crystal & symmetry & case & experimental value & functional & remark & result \\
\hline
Sr₂PtO₂S₂ & Imm2 & - & - & PBE & - & cell volume per atom 19.2 Å^3/atom \\
barium titanium oxide (BaTiO₂) & R3m & - & - & PBE & - & magnetic moment 0.26 μB per atom \\
Na₂Zn₂CSe & P4mm & under uniaxial strain of +2.4% in the [001] direction, other dimensions fixed & - & RPBE+D3 & - & computed band gap E_g 0.58 eV \\
Co-Ni-Ag compound Co₂NiAg & I4/mmm & - & - & PET-OMat-S (machine-learned potential) & without LO-TO splitting & highest Γ-point phonon frequency 245 cm⁻¹ \\
bismuth oxytelluride & I4/mmm & - & - & PET-MAD-S 1.6 (machine-learned potential) & - & VRH shear modulus G 34.36 GPa; Hill-averaged Young's modulus 88.97 GPa; C11 146.5 GPa; C12 60.65 GPa; C13 40.60 GPa; C33 95.17 GPa \\
titanium tantalum niobium oxide (TiTa₂NbO₈) & Immm & under uniaxial strain of +2% in the [100] direction & - & PET-OMat-S (machine-learned potential) & - & strain energy per atom 2.413 meV per atom; uniaxial stress σ (positive in tension) 3.230 GPa \\
CuH4VO4 & P-1 & - & - & rVV10 & - & VRH shear modulus G 12.02 GPa; Hill-averaged Young's modulus 32.40 GPa; Hill-averaged Poisson ratio 0.348 \\
iridium molybdenum oxide (IrMoO₅) & Amm2 & biaxial ε_∥ = +1.5%, (001) plane & - & PBE & doubtful & strain energy per atom 9.331 meV per atom \\
willemite-II silicon nitride & I4̄3d & biaxial ε_∥ = +2%, (001) plane & unstrained Si3N4 (phase not stated): density 3.1 g/cm³ (bulk) & PBE & - & density 3.346 g/cm3; mean NN distance 1.765 Å; distance from nitrogen to the closest atom in its first coordination shell 1.765 Å; first-shell N bond distance (max.) 1.772 Å; (001) out-of-plane strain -2.004 % \\
Cu2O & Pn-3m & - & highest zone-centre phonon 605 cm⁻¹ (cuprite, single crystal, infrared reflectance with Kramers-Kronig transformation) & PET-OMat-S (machine-learned potential) & without LO-TO splitting & highest Γ-point phonon frequency 617 cm⁻¹ \\
CuGaAsCl & I212121 & - & - & HSE06 & doubtful: the step to a band edge, which was taken from another method's bands, may not hold here & computed minimum direct band gap 1.373 eV \\
Fe-Pt-Pd compound Fe₂PtPd & I4/mmm & - & - & PBEsol & - & cell volume per atom 13.3 Å^3/atom \\
yttrium scandium nitride (Y₃Sc₄N₇) & Cm & biaxial ε_∥ = -2%, (001) plane & - & r²SCAN & - & first-shell Y bond distance (max.) 2.404 Å; (001) out-of-plane strain 0.977 % \\
Ti-Al compound Ti₃Al₅ & Pmmm & - & - & PET-OMAD-S (machine-learned potential) & - & formation energy from the elements -0.41 eV per atom \\
wurtzite mercury sulfide & - & - & HgS (F-43m): volume 25.05 Å³/atom (diffraction) & Stillinger-Weber (force field) & - & cell volume per atom 25.1 Å^3/atom \\
silver chromium tin sulfide (AgCrSnS₄) & P2/m & - & - & PBE & - & magnetic moment 0.42 μB per atom \\
TaNbP2 & Fmm2 & - & - & rev-vdW-DF2 & doubtful: it includes the strain energy of another functional's geometry & formation energy from the elements -1.00 eV per atom \\
Si₃GeSn₂ & Imm2 & under uniaxial strain of +1% in the [010] direction & - & GFN1-xTB (tight binding) & - & cell volume per atom 25.6 Å^3/atom \\
tetragonal WSi2 & I4/mmm & +1% biaxial strain in the (001) plane & - & MACE-MPA-0 (machine-learned potential) & - & strain energy per atom 5.546 meV per atom; mean biaxial stress (tension positive) 6.466 GPa \\
WSiC₂ & Pm & under uniaxial strain of +1% in the [010] direction & - & PBE & - & near-Fermi-level density of states (DOS, window half-width ≈ 0.4 eV) 0.355 states/eV per atom; strain energy per atom 0.960 meV per atom; uniaxial stress σ (positive in tension) 2.731 GPa \\
LiC & Immm & +2% biaxial strain in the (010) plane & - & PBEsol & - & electron band mass 0.60 m_0 \\
gadolinium yttrium bromide (GdYBr₆) & - & two-dimensional structure & - & LDA & - & highest spin magnetic moment among all atomic sites 6.902 μB \\
SnSi7 & P21/m & +1.6% uniaxial strain along [001] & - & MACE-MPA-0 (machine-learned potential) & - & cell volume per atom 22.2 Å^3/atom \\
magnesium cobalt tantalum oxide (Mg₂CoTa₂O₈) & C2/c & - & - & PBE+U & - & magnetic moment 0.23 μB per atom \\